DFT results

## yttrium aluminum silicide (Y<sub>2</sub>Al<sub>3</sub>Si<sub>2</sub>) (C2/m), under biaxial strain of -3.6% in the (100) plane
DFT-LDA results
DOS near E<sub>F</sub> (about ±0.2 eV): 0.298 states/eV per atom

## molybdenum aluminum germanide (MoAlGe) (I4mm)
PBEsol+SOC results
DOS near E<sub>F</sub> (about ±0.2 eV): 0.647 states/eV per atom
⟨v<sub>F</sub>⟩: 2.956 10⁵ m/s

## C<sub>3</sub>Cr<sub>2</sub>NTi<sub>2</sub> (R-3m)
GGA-PBEsol results
DOS near E<sub>F</sub> (about ±0.2 eV): 0.446 states/eV per atom
shear modulus (VRH average): 189.6 GPa
VRH-averaged elastic modulus E: 474.1 GPa
C11: 573.4 GPa
C12: 187.6 GPa
C13: 190.8 GPa

## Co<sub>3</sub>Ge<sub>3</sub>NiSi (R3), under biaxial strain of -1.6% in the (10-10) plane
r²SCAN results
DOS near E<sub>F</sub> (about ±0.2 eV): 0.402 states/eV per atom
strain energy: 6.485 meV atom⁻¹
average in-plane stress (σ<sub>xx</sub> + σ<sub>yy</sub>)/2 (tensile > 0): -5.694 GPa

## C<sub>4</sub>Mo<sub>2</sub>SiTi (P3m1)
r²SCAN results
DOS near E<sub>F</sub> (about ±0.2 eV): 0.512 states/eV per atom
shear modulus (VRH average): 62.00 GPa
VRH-averaged elastic modulus E: 169.4 GPa
C11: 304.8 GPa
C12: 152.3 GPa
C13: 160.1 GPa

## iron oxide (FeO) (P6<sub>3</sub>/mmc)
AM05 results
DOS near E<sub>F</sub> (about ±0.2 eV): 0.508 states/eV per atom
⟨v<sub>F</sub>⟩: 2.249 10⁵ m/s
spin polarisation near the Fermi level: -96.59 %
maximum spin magnetic moment on a single atom: 3.322 Bohr magnetons
experiment: FeO (Fm-3m): ordered moment = 4.03 μB (for Fe, for the composition Fe₀.₉₉O, at 8 K, by neutron diffraction, on a powder)

## Sr2In6Ga (P-3m1), on the lattice of Sr2In6Sn
WC results
remark: doubtful
DOS near E<sub>F</sub> (about ±0.2 eV): 0.446 states/eV per atom

## LuSe (P63/mmc), on the lattice of LuTe
r²SCAN results
DOS near E<sub>F</sub> (about ±0.2 eV): 0.380 states/eV per atom